Ba₃Ge₂Bi₃(OH)₃ (C2/m, monoclinic) by hybrid DFT (HSE06) → calculated direct band gap 0.27 eV
KMn8O16 (P4/n) by DFT (PBEsol) → ΔEf -1.81 eV atom⁻¹
HfCo3B2 (P6/mmm), (11-22) surface, no spin by DFT (r2SCAN) → surface energy 3.19 J/m²
Rb₄Tl₂PbHg₈CdS₁₆ (F222, orthorhombic) by r2SCAN+rVV10 → min ω_opt(Γ) 28 cm-1, top of the phonon spectrum at Γ with the LO–TO correction applied 367 cm-1
Nb18Sb11Te31 (P3m1) by r2SCAN+rVV10 → ΔEf -0.49 eV atom⁻¹
Heusler Rh₂MnSi(110) surface by DFT (r2SCAN) → surface energy 1.70 J/m²
La₂SnO₂ (I4/mmm, tetragonal) by r2SCAN+rVV10 → volume 23.6 Å³ per atom
pyrite-type MgTe₂ by DFT (r2SCAN) → ε∞ (r2SCAN) 8.78
antiperovskite Sr₃SbN by hybrid DFT (HSE06) → calculated direct band gap 0.95 eV, bandgap calculated with spin–orbit coupling (SOC) 0.86 eV; vs measured: band gap 1.15 eV (powder, diffuse reflectance)
Ag₁₆Cu₈SbO₄(PO₄)₇ (P1, triclinic) by DFT (r2SCAN) → incompressibility 76 GPa
In₂Ga₃O₆(AsO₄) (P-3, trigonal) by hybrid DFT (HSE06) → calculated band-gap energy 2.62 eV
Ag beta-alumina (AgAl₁₁O₁₇) by DFT (r2SCAN) → total magnetic moment per atom 0.00 μB per atom